Simulation summary

Within PBE, PbZrO3 (No. 99) (-0.75% biaxial strain in the (001) plane) is found to have a unit-cell edge length a of 4.133 Å, a cell length c of 4.364 Å, a mass per unit volume of 7.717 g/cm³, an average nearest-neighbor distance of 2.143 Å, a shortest O–neighbor distance in the first coordination shell of 1.974 Å and a longest O–neighbour distance in the first coordination sphere of 2.098 Å. In experiments on unstrained PbZrO3 (Pbam), the density is 8.3 g/cm³.
Within PBE+D3(BJ), NbWS2Se2 (P-6m2) (+1% biaxial strain in the (0001) plane) is found to have a unit-cell edge length a of 3.305 Å, a cell length c of 12.36 Å, a mass per unit volume of 7.089 g/cm³, an average nearest-neighbor distance of 2.506 Å, a shortest W–neighbor distance in the first coordination shell of 2.442 Å and a longest W–neighbour distance in the first coordination sphere of 2.442 Å.
LaCu2 (No. 191) was studied in PBEsol, where its unit-cell edge length a equals 4.270 Å, its cell length c equals 3.772 Å, its mass per unit volume equals 7.418 g/cm³ and its average nearest-neighbor distance equals 2.678 Å. As measured, LaCu2 (P6/mmm) has a = 4.346, c = 3.807 Å (diffraction).
Y9Sc2InN12 (C2/m) (+2% uniaxial strain along [001]) was studied in PBE, where its unit-cell edge length a equals 5.904 Å, its length of lattice vector b equals 10.23 Å, its cell length c equals 11.51 Å, its mass per unit volume equals 5.699 g/cm³, its average nearest-neighbor distance equals 2.383 Å and its shortest In–neighbor distance in the first coordination shell equals 2.422 Å.
Na2MgGeO4 (No. 12) (-3% biaxial strain in the (001) plane) was studied in PBEsol, where its unit-cell edge length a equals 10.48 Å, its length of lattice vector b equals 2.899 Å, its cell length c equals 5.242 Å, its mass per unit volume equals 4.375 g/cm³, its average nearest-neighbor distance equals 2.024 Å and its shortest Ge–neighbor distance in the first coordination shell equals 1.899 Å.
Within PBE, Co2Si (No. 194) (at 10 GPa) is found to have a unit-cell edge length a of 3.841 Å, a cell length c of 4.814 Å, a mass per unit volume of 7.882 g/cm³, an average nearest-neighbor distance of 2.281 Å and an average distance from the Co site to its first coordination shell of 2.468 Å. Experimentally, Co2Si (α (orthorhombic), Pnma) at ambient pressure has a density of 7.42 g/cm³.
KLaTi2O6 (No. 38) (-1% biaxial strain in the (001) plane) was studied in PBEsol, where its unit-cell edge length a equals 7.723 Å, its length of lattice vector b equals 5.440 Å, its cell length c equals 5.534 Å, its mass per unit volume equals 5.281 g/cm³, its average nearest-neighbor distance equals 2.070 Å and its shortest O–neighbor distance in the first coordination shell equals 1.884 Å.
ordered InTe0.375Se0.375S0.25 (No. 6) (+1% biaxial strain in the (001) plane) was studied in r2SCAN+D3(BJ), where its unit-cell edge length a equals 7.151 Å, its length of lattice vector b equals 4.145 Å, its cell length c equals 17.02 Å, its mass per unit volume equals 5.274 g/cm³, its average nearest-neighbor distance equals 2.672 Å and its shortest Se–neighbor distance in the first coordination shell equals 2.674 Å.
MgSiAs2O8 (No. 38) was studied in r2SCAN, where its unit-cell edge length a equals 5.797 Å, its length of lattice vector b equals 6.396 Å, its cell length c equals 7.231 Å, its mass per unit volume equals 4.090 g/cm³, its average nearest-neighbor distance equals 1.715 Å and its shortest Si–neighbor distance in the first coordination shell equals 1.793 Å.
K4AgAuBi2 (C2/m) (+0.5% biaxial strain in the (100) plane) was studied in r2SCAN, where its unit-cell edge length a equals 8.184 Å, its length of lattice vector b equals 10.71 Å, its cell length c equals 6.502 Å, its mass per unit volume equals 5.121 g/cm³, its average nearest-neighbor distance equals 3.199 Å and its shortest Au–neighbor distance in the first coordination shell equals 2.762 Å.
Within PBE, TiMnAl (No. 38) is found to have a unit-cell edge length a of 8.124 Å, a length of lattice vector b of 4.960 Å and a cell length c of 8.486 Å.
NaCo5O3F5 (No. 8) was studied in PBE (remark: not the ground state), where its unit-cell edge length a equals 10.59 Å, its length of lattice vector b equals 5.994 Å, its cell length c equals 6.236 Å, its mass per unit volume equals 4.649 g/cm³, its average nearest-neighbor distance equals 1.976 Å and its angle β between the conventional lattice vectors a and c equals 123.8 °.
Within r2SCAN, Pb3CdTe4 (Imma) (-2.4% biaxial strain in the (100) plane) is found to have a unit-cell edge length a of 6.510 Å, a length of lattice vector b of 6.336 Å, a cell length c of 24.76 Å, a mass per unit volume of 8.094 g/cm³, an average nearest-neighbor distance of 3.032 Å and a shortest Pb–neighbor distance in the first coordination shell of 3.085 Å.
ordered Cd0.6Hg0.4Te (No. 160) (at 1 GPa) was studied in PBE, where its unit-cell edge length a equals 4.654 Å, its cell length c equals 56.84 Å, its mass per unit volume equals 6.430 g/cm³, its average nearest-neighbor distance equals 2.845 Å, its shortest Cd–neighbor distance in the first coordination shell equals 2.842 Å and its longest Cd–neighbour distance in the first coordination sphere equals 2.847 Å.
ordered Sb2Te0.5Se0.5 (No. 164) (+0.75% uniaxial strain along [0001]) was studied in PBEsol, where its unit-cell edge length a equals 4.154 Å, its cell length c equals 23.13 Å, its mass per unit volume equals 6.662 g/cm³, its average nearest-neighbor distance equals 2.930 Å, its shortest Se–neighbor distance in the first coordination shell equals 2.909 Å and its longest Se–neighbour distance in the first coordination sphere equals 3.161 Å.
Within PBEsol, W2Si3C5 (R3m) (+2% uniaxial strain along [0001]) is found to have a unit-cell edge length a of 3.083 Å, a cell length c of 41.45 Å, a mass per unit volume of 7.478 g/cm³, an average nearest-neighbor distance of 1.933 Å, a shortest C–neighbor distance in the first coordination shell of 1.884 Å and a longest C–neighbour distance in the first coordination sphere of 2.126 Å.
Ni6GaSn (No. 187) was studied in PBE, where its unit-cell edge length a equals 5.214 Å, its cell length c equals 4.170 Å, its mass per unit volume equals 9.144 g/cm³, its average nearest-neighbor distance equals 2.536 Å, its shortest Ni–neighbor distance in the first coordination shell equals 2.486 Å and its longest Ni–neighbour distance in the first coordination sphere equals 2.728 Å.
Within PBEsol, hcp Li (P63/mmc) is found to have a unit-cell edge length a of 3.060 Å, a cell length c of 4.989 Å, a mass per unit volume of 0.570 g/cm³, an average nearest-neighbor distance of 3.057 Å, a shortest Li–neighbor distance in the first coordination shell of 3.057 Å and a longest Li–neighbour distance in the first coordination sphere of 3.060 Å. Measurements on it find a = 3.111 Å (β (A3, hcp), below 78 K) and a density of 0.544 g/cm³ (hcp, 78 K, X-ray diffraction).
Within PBE+D3(BJ), ZnSnO2 (P21/m) (at 9 GPa) is found to have a unit-cell edge length a of 4.620 Å, a length of lattice vector b of 3.253 Å, a cell length c of 7.104 Å, a mass per unit volume of 6.758 g/cm³ and an average nearest-neighbor distance of 2.034 Å.
FePt (No. 44) was studied in PBEsol, where its unit-cell edge length a equals 3.773 Å, its length of lattice vector b equals 3.779 Å, its cell length c equals 15.08 Å, its mass per unit volume equals 15.51 g/cm³, its average nearest-neighbor distance equals 2.624 Å and its shortest Pt–neighbor distance in the first coordination shell equals 2.600 Å. Measurements on FePt (P4/mmm) find a density of 15.5 g/cm³ (equiatomic permanent-magnet alloy).
GeSi5C5Sn (No. 156) was studied in PBEsol, where its unit-cell edge length a equals 3.241 Å, its cell length c equals 16.63 Å, its mass per unit volume equals 4.301 g/cm³ and its average nearest-neighbor distance equals 1.945 Å.
Within PBE, Ag5PdSn2 (Pmm2) is found to have a unit-cell edge length a of 4.779 Å, a length of lattice vector b of 5.966 Å, a cell length c of 5.265 Å, a mass per unit volume of 9.769 g/cm³ and an average nearest-neighbor distance of 2.902 Å.
Cs2K2Co3O5 (No. 2) was studied in PBE+U, where its unit-cell edge length a equals 6.280 Å, its length of lattice vector b equals 8.920 Å and its cell length c equals 9.077 Å.
Within PBE, ordered In0.5Ga1.5O3 (No. 8) (+1.5% biaxial strain in the (001) plane) is found to have a unit-cell edge length a of 13.00 Å, a length of lattice vector b of 3.225 Å, a cell length c of 5.963 Å, a mass per unit volume of 5.729 g/cm³, an average nearest-neighbor distance of 1.916 Å and a shortest Ga–neighbor distance in the first coordination shell of 1.844 Å.
hexagonal La2O3 (P-3m1) was studied in PBEsol, where its unit-cell edge length a equals 3.910 Å, its cell length c equals 6.044 Å, its mass per unit volume equals 6.760 g/cm³, its average nearest-neighbor distance equals 2.421 Å, its shortest La–neighbor distance in the first coordination shell equals 2.351 Å and its longest La–neighbour distance in the first coordination sphere equals 2.701 Å. As measured, it has a = 3.938, c = 6.142 Å (hexagonal) and a density of 6.51 g/cm³ (theoretical full density).
Within PBEsol, TiAgTeSe (No. 160) (at 8 GPa) is found to have a unit-cell edge length a of 3.482 Å, a cell length c of 21.90 Å, a mass per unit volume of 7.851 g/cm³, an average nearest-neighbor distance of 2.628 Å and an average distance from the Ti site to its 6 nearest neighbors of 2.619 Å.
Within PBE, Na3CuI4 (No. 166) (at 1 GPa) is found to have a unit-cell edge length a of 4.364 Å, a cell length c of 43.80 Å, a mass per unit volume of 4.415 g/cm³, an average nearest-neighbor distance of 3.079 Å, a shortest I–neighbor distance in the first coordination shell of 2.937 Å and a longest I–neighbour distance in the first coordination sphere of 3.192 Å.
Within PBEsol, MoGeC2 (P3m1) (+1.5% uniaxial strain along [0001]) is found to have a unit-cell edge length a of 3.174 Å, a cell length c of 11.31 Å, a mass per unit volume of 6.482 g/cm³, an average nearest-neighbor distance of 1.984 Å, a shortest Mo–neighbor distance in the first coordination shell of 1.991 Å and a longest Mo–neighbour distance in the first coordination sphere of 2.091 Å.
A freestanding sheet of ordered Hf0.75Ti0.25S0.25Se1.75 was studied in PBEsol, where its unit-cell edge length a equals 3.663 Å, its length of lattice vector b equals 12.63 Å, its average nearest-neighbor distance equals 2.580 Å, its vertical distance between the top and bottom atoms equals 3.249 Å, its shortest Hf–neighbor distance in the first coordination shell equals 2.516 Å and its longest Hf–neighbour distance in the first coordination sphere equals 2.674 Å.
NbMoS4 (No. 164) (-1.6% biaxial strain in the (0001) plane) was studied in r2SCAN+D3(BJ), where its unit-cell edge length a equals 3.198 Å, its cell length c equals 24.55 Å, its mass per unit volume equals 4.844 g/cm³, its average nearest-neighbor distance equals 2.423 Å, its shortest S–neighbor distance in the first coordination shell equals 2.406 Å and its longest S–neighbour distance in the first coordination sphere equals 2.441 Å.
HfNb3Si4 (No. 47) (at 4 GPa) was studied in PBEsol, where its unit-cell edge length a equals 3.571 Å, its length of lattice vector b equals 4.589 Å, its cell length c equals 7.533 Å, its mass per unit volume equals 7.663 g/cm³, its average nearest-neighbor distance equals 2.586 Å and its shortest Si–neighbor distance in the first coordination shell equals 2.570 Å.
Within PBEsol, Ge5Si7 (Cm) (+0.5% biaxial strain in the (001) plane) is found to have a unit-cell edge length a of 20.34 Å, a length of lattice vector b of 3.942 Å, a cell length c of 6.761 Å, a mass per unit volume of 3.626 g/cm³, an average nearest-neighbor distance of 2.382 Å and a shortest Ge–neighbor distance in the first coordination shell of 2.399 Å.